C substituting for N (site 1 of 2) in orthorhombic MgGeN2 (Pna21) (1 in 16) was studied in r2SCAN+rVV10, where its calculated largest energy gap near the Fermi level equals 1.753 eV and its calculated gap between the highest occupied and lowest unoccupied levels equals 1.146 eV. Experiment gives MgGeN2 (Pna21) a band gap of 4.28 eV (film, optical transmittance). the (10-10) Sn₄Cu₃Au surface (P-3m1) (3.7-Å-thick slab) was studied in PBE+D3(BJ), where its mean density of states in a window of roughly ±0.2 eV centred on E_F equals 0.520 states/eV per atom.